Calculated properties

When monoclinic V4Ni12Cu3Ga in P21/m, #11 is calculated with r²SCAN, the volume is 11.1 Å³ per atom. When Ba2CaAs4 in Fdd2 is calculated with r2SCAN+rVV10, the volume is 30.4 Å³ per atom. We ran r²SCAN on MoCoGe in F-43m and found that its volume is 14.6 Å³ per atom. We ran HSE06 on hexagonal WO3 in P63cm, #185 and found that its volume is 15.0 Å³ per atom. In experiments on WO3 (P21/c), the volume is 13.22 Å³/atom (diffraction).